Simulation summary

Calculations on TaNi₂Ga [P4/mmm, No. 123] (same cell size and shape as VNi₂Ga) with HSE yield a calculated band gap of 0.00 eV.

With PET-MAD-S 1.6 (machine-learned potential), we obtain for ordered Hg₀.₄Zn₀.₆Se [R3m, No. 160] a formation energy of -0.60 eV/atom.

With LDA (VWN), we obtain for bismuth selenobromide [P2₁/m, No. 11] a calculated band gap of 1.12 eV. Measurements on BiSeBr (Pnma) find a band gap of 1.5 eV (experimental value quoted from Springer Materials).

With r2SCANh, we obtain for SrLa2TiO6 [R-3] a calculated smallest direct gap of 4.674 eV.